Simulation summary

WC run on Sr2Au2ZnSi5 (space group Amm2), uniaxially strained by +1% along [100] finished: mean atomic volume = 19.6 Å^3/atom
BEEF-vdW run on RuMoCN (space group Amm2) finished: mean atomic volume = 10.2 Å^3/atom
AM05 run on CuZn2GaTe4 (space group I-42m), ε_biax = +0.8% in the (100) plane finished: mean atomic volume = 27.8 Å^3/atom
DFT-r2SCAN run on CaO3 (space group Aea2) finished: mean atomic volume = 12.1 Å^3/atom
DFT (LDA) run on galena (PbS) (space group Fm-3m), +2% biaxial strain in the (111) plane finished: mean atomic volume = 25.4 Å^3/atom; vs lab value: unstrained PbS (Fm-3m): volume 25.86 Å³/atom (120 K, diffraction)
MACE-MPA-0 (machine-learned potential) run on IrCuAl4 (space group C2/m) finished: mean atomic volume = 14.2 Å^3/atom
PET-MAD-S 1.6 (machine-learned potential) run on Ca2BiSb2 (space group Immm), ε_biax = +2.4% in the (100) plane finished: mean atomic volume = 31.3 Å^3/atom
DFT-HSE06 run on L10 FePt (space group P4/mmm) finished: mean atomic volume = 14.2 Å^3/atom; vs lab value: volume 13.80 Å³/atom (diffraction)